galena (PbS), biaxial ε∥ = -0.75%, (001) plane by optB86b-vdW => lowest optical phonon at the zone centre (negative if imaginary) 70.15 cm⁻¹
BAlN2 in Pmn21 by SevenNet-l3i5 (machine-learned potential) => lowest optical phonon at the zone centre (negative if imaginary) 254.5 cm⁻¹
TiSiC2 in P63mc, uniaxial strain ∥ [1-100]: -4.5% by PBE => lowest optical phonon at the zone centre (negative if imaginary) 81.86 cm⁻¹
zinc-blende CuCl, uniaxial strain ∥ [001]: -2% by GFN1-xTB (tight binding) => lowest optical phonon at the zone centre (negative if imaginary) 214.2 cm⁻¹
cubic SrF2 in Fm-3m by PBEsol => lowest optical phonon at the zone centre (negative if imaginary) 212.6 cm⁻¹, mean electronic relative permittivity 2.287; vs lab value: electronic permittivity 2.07 (fluorite, 80 K)
In3PAs2 in P3m1, ε = +2% along [0001], all other strain components zero by PET-OMat-S (machine-learned potential) => lowest optical phonon at the zone centre (negative if imaginary) 41.26 cm⁻¹
vacancy-ordered double perovskite Cs2SnCl6, uniaxial strain ∥ [001]: +2.4% by PBEsol => lowest optical phonon at the zone centre (negative if imaginary) 42.66 cm⁻¹, mean electronic relative permittivity 2.949, long-wavelength refractive index (mean over directions) 1.717; vs lab value: unstrained Cs2SnCl6 (Fm-3m): refractive index 1.672 (powder, at 589 nm, grain immersion in white light)
Ge2CO2 in I-4m2 by MACE-MPA-0+D3(BJ) (machine-learned potential) => lowest optical phonon at the zone centre (negative if imaginary) 166.4 cm⁻¹
BaAlGeH in P3m1, ε = -2.25% along [0001], all other strain components zero by PBEsol => lowest optical phonon at the zone centre (negative if imaginary) 113.0 cm⁻¹
GeSi3C4 in P3m1, +1.5% equibiaxial strain in (0001), other strain components zero by PBEsol => lowest optical phonon at the zone centre (negative if imaginary) 146.1 cm⁻¹, mean electronic relative permittivity 7.499
SnSi3O8 in C2 by SevenNet-0 (machine-learned potential) => lowest optical phonon at the zone centre (negative if imaginary) 67.11 cm⁻¹
WTe2, ultrathin sheet, uniaxially strained in-plane by +1.6%, normal to a shortest lattice vector, remaining dimensions unchanged by PBEsol => lowest optical phonon at the zone centre (negative if imaginary) 121.7 cm⁻¹
GaAl2AsSb2 in P3m1 by PET-OMat-S (machine-learned potential) => lowest optical phonon at the zone centre (negative if imaginary) 43.48 cm⁻¹
L10 AuCu in P4/mmm by PBEsol => lowest optical phonon at the zone centre (negative if imaginary) 162.3 cm⁻¹
zinc-blende GaN in F-43m, +2.4% biaxial strain in the (110) plane, other dimensions held by PBE => lowest optical phonon at the zone centre (negative if imaginary) 478.1 cm⁻¹
GeS in R3m by r2SCAN (remark: doubtful: it relaxed to a cell whose proportions differ from the given one's by over 8%) => lowest optical phonon at the zone centre (negative if imaginary) 170.1 cm⁻¹
InGaSe2 in R3m, uniaxial strain ∥ [1-100]: +1.5% by LDA => lowest optical phonon at the zone centre (negative if imaginary) 46.80 cm⁻¹
TeSe in P3221 by LDA => lowest optical phonon at the zone centre (negative if imaginary) 41.07 cm⁻¹
GaS in R-3m, biaxial ε∥ = -2.4%, (0001) plane by PBE+D3(BJ) => lowest optical phonon at the zone centre (negative if imaginary) 70.15 cm⁻¹
Al2PSb in R3m by PBE+D3 => lowest optical phonon at the zone centre (negative if imaginary) 72.28 cm⁻¹
AlAs, uniaxial strain ∥ [001]: -2.4% by PBE => lowest optical phonon at the zone centre (negative if imaginary) 346.8 cm⁻¹, mean electronic relative permittivity 9.510, long-wavelength refractive index (mean over directions) 3.084; vs lab value: unstrained AlAs (F-43m): refractive index 3 (at 900 nm); unstrained AlAs (sphalerite, F-43m): electronic permittivity 8.16 (extrapolated to high frequency)
Ga2TeSe in P-6m2, at 2 GPa by MACE-MPA-0+D3(BJ) (machine-learned potential) => lowest optical phonon at the zone centre (negative if imaginary) 24.86 cm⁻¹
half-Heusler TiNiSn in F-43m, biaxial ε∥ = +2.25%, (001) plane by SevenNet-0+D3(BJ) (machine-learned potential) => lowest optical phonon at the zone centre (negative if imaginary) 173.0 cm⁻¹
rock-salt KF, +2.4% equibiaxial strain in (001), other strain components zero by MACE-MPA-0 (machine-learned potential) => lowest optical phonon at the zone centre (negative if imaginary) 135.7 cm⁻¹